hybrid DFT (HSE06) gives TiMoAlN (space group P-6m2) a volume of 13 Å³/atom. r²SCAN+SOC gives tetragonal ScTe (scandium monotelluride) (space group P4/nmm, #129) a volume of 26 Å³/atom. When ScTe (P63/mmc) is measured, the volume is 24.71 Å³/atom (293 K, diffraction). DFT (PBEsol) gives trigonal AgAlSe₂ (silver aluminium diselenide) (space group P3m1, #156) (+1.5% uniaxial strain along [1-100]) a volume of 21 Å³/atom. In experiments on unstrained AgAlSe2 (I-42d), the volume is 23.83 Å³/atom (diffraction). r²SCAN+SOC gives orthorhombic TiNbB₄ (space group Pmmm, #47) (1 + 1 superlattice) a volume of 9 Å³/atom. SevenNet-l3i5 (machine-learned potential) gives cubic Rb₂PdCuF₆ (space group Fm3̄m, #225) a volume of 15 Å³/atom. DFT (r2SCAN) predicts that orthorhombic Fr₃CsPt₂H₄ (space group Amm2, #38) has a volume of 27 Å³/atom. HSEsol gives Y2RuP (space group Amm2) a volume of 20 Å³/atom. r²SCAN+D3(BJ) gives BSe (space group R-3m) (at 1.5 GPa) a volume of 16 Å³/atom.